DFT results

formula, space group, system, method, result, measured
"ZnTe with a ZnSe content of 1%, doped with 10^19.93 P atoms/cm³ and 10^19.3 Cl atoms/cm³, after growth at 1000 °C with anion share 0.32", -, -, VASP (PBEsol), log₁₀ of the valence-band hole concentration in cm⁻³ 19.81; acceptor energy level 0.0453 eV; base-10 logarithm of the equilibrium solubility in cm⁻³ 20.30; dopant supersaturation 0.176 eV, -
Cs3Sc2I9, P63/mmc, -, r2SCAN+rVV10, depth of the hole polaron level 1.32 eV; EST (hole) 0.32 eV, -
LiCl·H2O, P2/c, -, r²SCAN, net magnetization 0.00 μB per atom, -
(111) face of diamond with OH groups on one third of the sites and hydrogen on the rest, -, -, GGA-PBEsol, energy of grafting 0.307 eV per site, -
Na3AgO2, Ibam, -, r²SCAN, E_form -1.16 eV per atom, -
"SnS, doped with 10^20.15 cm⁻³ Na, grown at 400 °C with anion share 0.9", -, -, HSE (33% exact exchange) defect energies in mass action, log₁₀ of the valence-band hole concentration in cm⁻³ 20.15; base-10 logarithm of the equilibrium solubility in cm⁻³ 19.48; dopant supersaturation 0.219 eV, -
MgCdCl4, P2/m, "ion: Mn2+, site: Mg", "r2SCAN+U, scaled to measurement", r2SCAN+U-derived photon energy of Mn(II) emission 1.88 eV, -
F-Si(NH)-O-Si-F dimer model (applied strain: +0.5%), -, -, "VASP (PBE, initial state)", Si 2p binding energy shift of the right atom 1.03 eV, -
NaMgAs, P4/nmm, -, r2SCAN+rVV10, net magnetization 0.00 μB per atom, -
CrMoO6, C2, -, "a learned potential, on a structure that the potential relaxed and DFT didn't", "volume of the MLFF-optimized structure without DFT optimization 14.90 Å³/atom; E_f (MLIP energy and geometry, not DFT-relaxed) -1.661 eV per atom; ML-potential decomposition energy (negative if stable, structure relaxed by the potential and not by DFT) 74 meV atom⁻¹", -
rhombohedral yttrium oxyfluoride(0001) surface, -, -, r2SCAN+rVV10, surface energy σ 0.68 J m-2, -
"Si: silicon with 3 N added, in charge state −1, structure 6094b5", -, -, our DFT code (PBEsol), total energy change from the initial state -3.97 eV, -
Ca3Si4, Immm, -, r²SCAN, E_form -0.51 eV per atom, "Ca3Si4 (P63/m): formation enthalpy -284.2 kJ/mol (powder, 298 K, Knudsen effusion mass spectrometry and microbalance)"
TlBiCl6, C2, -, HSE, "calculated smallest direct band-gap energy Eg,dir 3.15 eV", -
ZnIr2S4, Fd-3m, -, r²SCAN, E_form -0.64 eV per atom, -
Th7Rh3, P63mc, (10-10) surface, r²SCAN, work function φ 2.97 eV, -
LaThBiN, P4/nmm, -, r²SCAN, calculated density 9.25 g cm⁻³; signed distance to the hull of all other phases (positive above) 91 meV atom⁻¹; E_coh 5.66 eV per atom; Fermi-level density of states 0.51 per eV per atom, -
Y2HgSe4, P-3m1, -, r2SCAN+rVV10, net magnetization 0.00 μB per atom, -
LiSrAl4O6N, P31c, -, r²SCAN, calculated density 3.42 g cm⁻³; E_coh 5.93 eV per atom, -
beta-magnesium diphosphate, -, -, r²SCAN, volume 10.7 Å³/atom, volume 10.69 Å³/atom (diffraction)
LaBiOS2, P4/nmm, -, r2SCAN+rVV10, net magnetization 0.00 μB per atom, -
La2IrSi3, P6/mmm, -, r²SCAN, E_form -0.99 eV per atom, -
Hg3SiO2F6, P-3m1, -, HSE06+D3, volume 15.6 Å³/atom, -
"+0.5%-strained, S-bridged dimer structure H2N–Si–S–Si–OH", -, -, "VASP (PBE, half hole)", Si 2p binding energy shift of the right atom 1.04 eV, -